Calculated properties

* ZnP2 (P63/mmc): optB88-vdW volume 16.7 Å3/atom; vs measured: ZnP2 (P41212): volume 19.99 Å³/atom (diffraction)
* Ge5SSe2Te2 (R3m), +2% biaxial strain in the (0001) plane: hybrid DFT (HSE06) volume 24.8 Å3/atom
* Pt6CuSb (Fm-3m): DFT (r2SCAN) volume 15.5 Å3/atom
* Y2ScInN4 (I4/mmm), at 9 GPa: PET-OMAD-S (machine-learned potential) volume 12.6 Å3/atom
* CaAgCuSi2 (F222): mBEEF volume 17.6 Å3/atom
* Pb2ZrTiO6 (Cm), -4.5% biaxial strain in the (010) plane: DFT (r2SCAN) volume 13.0 Å3/atom
* LaAgGa2 (R-3m): hybrid DFT (HSE06) volume 22.8 Å3/atom
* D019 MoCo3 (P63/mmc): PET-OMat-S (machine-learned potential) volume 11.4 Å3/atom; vs measured: volume 11.69 Å³/atom (diffraction)
* TaVMo2 (C2/m): AM05 volume 15.2 Å3/atom
* Mg3Cd4S5Se2 (R3m): MACE-MPA-0 (machine-learned potential) volume 26.1 Å3/atom
* Cd4ZnSTe4 (R3m), -1% biaxial strain in the (11-20) plane: DFT (LDA) volume 30.0 Å3/atom
* CaO (Cmcm): DFT (r2SCAN) volume 14.9 Å3/atom; vs measured: CaO (Fm-3m): volume 13.92 Å³/atom (300 K, diffraction)
* NbBSe (R-3m), +1.5% uniaxial strain along [1-100]: r²SCAN+rVV10 volume 15.3 Å3/atom
* Ta2W (I4/mmm): DFT-PBEsol volume 16.9 Å3/atom
* ZrVW (Imma): hybrid DFT (HSE06) volume 17.3 Å3/atom
* SrZrAs2O8 (C2/m): PBE0+SOC volume 15.2 Å3/atom
* LuScBiTe (P1): r²SCAN+D3(BJ)-ATM volume 27.1 Å3/atom
* YVN2 (R-3m): DFT-PBEsol volume 10.9 Å3/atom
* LiZrSe2 (P-3m1), +1.5% uniaxial strain along [0001]: DFT-PBEsol volume 19.5 Å3/atom
* CdSbP (I212121): PET-OMAD-S (machine-learned potential) volume 25.5 Å3/atom
* Ca3NF3 (P21/m): PBEsol+D3 volume 14.7 Å3/atom
* half-Heusler HfPtGe, at 15 GPa: DFT (LDA) volume 17.2 Å3/atom
* TiGa2Al (I4/mmm): r²SCAN+SOC volume 15.3 Å3/atom
* Cs2K2H3Br (Pmmm): DFT-PBEsol volume 32.2 Å3/atom
* V2O5 (P-1), at 3 GPa: HISS volume 12.1 Å3/atom; vs measured: V2O5 (Pmmn) at ambient pressure: volume 12.91 Å³/atom (diffraction)
* L12 TiNi3 (Pm-3m): optB88-vdW volume 11.7 Å3/atom; vs measured: TiNi3 (P63/mmc): volume 11.67 Å³/atom (diffraction)
* Cd6S2TeSe3 (Cm): DFT (r2SCAN) volume 28.6 Å3/atom
* Ba2BiSbO6 (C2/m): vdW-DF2 volume 17.0 Å3/atom; vs measured: volume 15.54 Å³/atom (diffraction)
* Li2IrGa (F-43m): DFT-PBEsol volume 13.0 Å3/atom; vs measured: Li2IrGa (Fm-3m): volume 13.77 Å³/atom (diffraction)
* FeIr3 (P4/mmm): DFT-PBEsol volume 13.4 Å3/atom
* AuAsO2 (P21/m), +0.8% biaxial strain in the (001) plane: SevenNet-l3i5 (machine-learned potential) (remark: doubtful: it relaxed to a cell whose proportions differ from the given one's by over 8%) volume 16.6 Å3/atom
* Ca2Pt5AuAl4 (Cmmm), +1.5% uniaxial strain along [001]: r²SCAN-L volume 18.3 Å3/atom